| Crystal | Space group | Case | Theory | Remark | Theoretical band-gap energy [eV] | lab value |
|---|---|---|---|---|---|---|
| wurtzite beryllium telluride | - | +1.5% uniaxial strain along [11-20] | GW (G0W0@PBE) | - | 2.89 | unstrained BeTe (zinc blende, F-43m): band gap = 2.8 eV (300 K, indirect, optical reflection) |
| HgMnBa2S4 | P4/mmm | - | optB86b-vdW | - | 0.00 | - |
| aluminum nitride | Fm-3m | -1% biaxial strain in the (111) plane | GW (G0W0@PBE) | - | 6.21 | unstrained AlN (2H, P63mc): band gap = 6.2 eV (300 K) |
| TiZrSrBaO6 | Pmm2 | -1.6% uniaxial strain along [001] | HSE06 | - | 3.79 | - |
| GeSSe | - | two-dimensional (2D) nanosheet, -1.5% biaxial strain in its plane | revPBE | doubtful: the gap is so narrow that the bands may be crossed or inverted | 0.08 | - |
| LiSrAlF6 | P312 | - | HSE06@PBE | - | 9.73 | LiSrAlF6 (P-31c): optical gap = 10.4 eV (optical absorption edge) |
| CuAu-ordered GaInP2 | - | - | GGA-PBE | - | 0.76 | Ga0.5In0.5P (alloy, F-43m): band gap = 1.9 eV (298 K, direct, disordered, lattice-matched to GaAs, spectroscopic ellipsometry) |
| Mg2PCl | R3m | +2.4% biaxial strain in the (0001) plane | HSE06@PBE | - | 1.03 | - |
| alpha-quartz-type gallium arsenate | P3121 | - | HSE06@PBE | - | 5.14 | - |
| NiPt2CoSi4 | Pm | - | revPBE | - | 0.00 | - |
| SnCaSc2O6 | R3 | - | GGA-PBEsol | - | 3.36 | - |
| nickel monoaluminide | P4/nmm | - | GGA-PBEsol | - | 0.00 | NiAl (CsCl structure, Pm-3m): band gap = 0 eV (metallic, no gap) |
| W3Hf3C5 | Cm | +1.5% biaxial strain in the (001) plane | r²SCAN | - | 0.00 | - |
| wurtzite GaN | P63mc | +3.6% shear strain between [0001] and [11-20] | HSE06@PBE | - | 2.83 | unstrained GaN (2H, P63mc): band gap = 3.39 eV (direct) |
| YAH (yttrium orthoaluminate) | - | - | PBE0@PBE | - | 5.97 | - |
| Zn2Mg3O5 | C2/m | - | HSE06@PBE | - | 4.16 | - |
| AuCuSn8 | C222 | +2% uniaxial strain along [100] | r²SCAN | - | 0.00 | - |
| Ca4PBiO | I4mm | - | optB88-vdW | - | 1.13 | - |
| Ti2PbBaO6 | Fm-3m | - | GLLB-SC | - | 3.47 | - |
| HfSSe | - | two-dimensional (2D) nanosheet | rSCAN | - | 1.03 | - |
| Co3Ru3WTa | P4mm | - | GGA-PBEsol | - | 0.00 | - |
| Sn2CoRu | P21 | +1% biaxial strain in the (010) plane | GGA-PBE | - | 0.00 | - |
| zinc metasilicate | Ibam | - | HSE06@PBE | - | 5.41 | - |
| ZrSe2 | P42/nmc | - | r2SCAN+rVV10 | - | 0.72 | ZrSe2 (1T, P-3m1): band gap = 1.2 eV |